{"compound": "Sc2In3Al2N7", "space_group": "R3m", "system": "+1% uniaxial strain along [0001]", "method": "PBEsol", "V/N [Å3/atom]": 11.0}
{"compound": "SnTi4C3Ge2", "space_group": "P3m1", "method": "PET-MAD-S 1.6 (machine-learned potential)", "formation energy from the elements [eV per atom]": 0.03}
{"compound": "MgCdZnS3", "space_group": "P3m1", "method": "GW (G₀W₀@PBE)", "calculated bandgap [eV]": 2.76}
{"compound": "Ti2BiAlO6", "space_group": "P4/mmm", "system": "at 10 GPa", "method": "r²SCAN", "change in cell volume [%]": -4.668}
{"compound": "Bi2Te2Se", "system": "2D sheet, +3% biaxial strain in its plane", "method": "PBE+D3(BJ)", "mh* (harmonic average over directions) [mₑ]": 0.606}
{"compound": "antiperovskite tetracobalt nitride", "method": "r²SCAN", "electronic density of states near the Fermi level (within about 0.2 eV) [states/eV per atom]": 0.991, "spin polarization near EF [%]": -79.83, "max. atomic spin moment ms [μB]": 2.074, "lab value": "Co4N (Pm-3m): ordered moment 1.75 μB (film, for Co, 17 K, polarised neutron reflectivity at 0.5 T)"}
{"compound": "MgZn5O6", "space_group": "Cm", "system": "-3.6% biaxial strain in the (001) plane", "method": "SevenNet-0 (machine-learned potential)", "E_strained − E_unstrained [meV atom⁻¹]": 22.10, "mean biaxial stress (tension positive) [GPa]": -8.154}
{"compound": "cadmium indium sulfide (CdIn2S4)", "space_group": "Aem2", "method": "TPSS", "remark": "doubtful: it includes the strain energy of another functional's geometry", "formation energy from the elements [eV per atom]": -0.56}
{"compound": "SbInSeTe2", "system": "2D sheet, on the lattice of SbBiSeTe2", "method": "PBE", "remark": "doubtful", "CBM depth below vacuum [eV]": 4.44}
{"compound": "lithium scandium tetrafluoride (LiScF4)", "space_group": "R-3m", "system": "+4.5% shear strain between [0001] and [1-100]", "method": "HSEsol", "calculated direct band gap [eV]": 8.205}
{"compound": "Al2SeS", "space_group": "P3m1", "system": "+1.6% biaxial strain in the (0001) plane", "method": "PET-MAD-S 1.6+D3(BJ) (machine-learned potential)", "remark": "without LO-TO splitting", "maximum zone-center phonon frequency (no LO-TO splitting) [1/cm]": 452}
{"compound": "RbAuSe", "space_group": "Cmcm", "system": "+1.5% biaxial strain in the (001) plane", "method": "r²SCAN", "V/N [Å3/atom]": 33.6, "lab value": "unstrained RbAuSe (Cmcm): volume 31.76 Å³/atom (diffraction)"}
{"compound": "Ni6Al2BiSb", "space_group": "Pmm2", "method": "r²SCAN", "calculated bandgap [eV]": 0.00}
{"compound": "AgAlSSe", "space_group": "R3m", "system": "-3% biaxial strain in the (0001) plane", "method": "HSEsol", "calculated bandgap [eV]": 0.70}
{"compound": "Pd2BC2", "space_group": "I4/mmm", "method": "PBEsol", "V/N [Å3/atom]": 10.9}
{"compound": "CsNiF4", "space_group": "P4/n", "method": "PBE+U", "formation energy from the elements [eV per atom]": -2.35}